Computed values

According to optB88-vdW, KIrS2 (P-3m1, trigonal) has a Debye temperature (elastic) of 319.5 K.
At the HSE06 level, barium carbonate (Imm2, orthorhombic) shows an atomic volume of 16.2 A^3/atom. When BaCO3 (Pnma) is measured, the volume is 15.19 Å³/atom (diffraction).